DFT results

## AsBiLaNi₂ (P4/nmm)
r2SCAN results
net magnetic moment: 0.00 μB/atom

## O₈RuV₃ (C2/m)
r²SCAN+U results
net magnetic moment: 0.42 μB/atom

## Br₅KrNb (P1̄), non-spin-polarized
r²SCAN+rVV10 results
formation energy: -0.88 eV/atom

## Co₅Cu₄O₉ (Cm)
r²SCAN+U results
remark: the magnetic order is undecided
net magnetic moment: 0.06 μB/atom

## aluminum antimonate (I4₁md)
PBE results
volume: 10.6 Å³/atom

## Cr₃SnV₄ (Im3̄m)
PBE results
bulk modulus: 198 GPa

## defect pyrochlore O₃TaTl
PBE results
volume: 15.6 Å³/atom

## Rb2Re3Tc3As6 (P-6)
a learned potential, which relaxed it where DFT didn't results
volume, as a learned potential alone relaxes it: 23.02 Å³ per atom
formation energy, as a learned potential alone relaxes it: -0.226 eV per atom
energy above rivals, as a learned potential alone relaxes it: 84 meV per atom

## ScHfOs2Ir6 (Amm2)
r2SCAN results
shear modulus: 153 GPa
Young's modulus: 391 GPa

## CuTeTl (P4/nmm)
r2SCAN results
calculated band gap: 0.18 eV

## Rb3Mg2PbBi3 (Pmmn)
r²SCAN+rVV10 results
formation energy: -0.49 eV/atom

## Cs₃MnO₄ (I4̄2m)
r²SCAN+U results
density: 4.50 g/cm³
energy above competing phases: 67 meV/atom

## CoFeGeNi (F4̄3m)
r2SCAN results
density: 8.74 g/cm³
energy above competing phases: 124 meV/atom
cohesive energy: 4.60 eV/atom
states at Fermi level: 0.37 per eV per atom

## Cs2NaCmCl6 (Fm-3m)
r²SCAN+rVV10 results
density: 4.00 g/cm³
energy above competing phases: -12 meV/atom
cohesive energy: 3.94 eV/atom

## FePS3 (C2/m)
r2SCAN results
volume: 20.4 Å³/atom
lab value: volume 19.57 Å³/atom (diffraction)

## As₂PSi₃ (P2/m)
HSE06 results
calculated least direct gap: 2.04 eV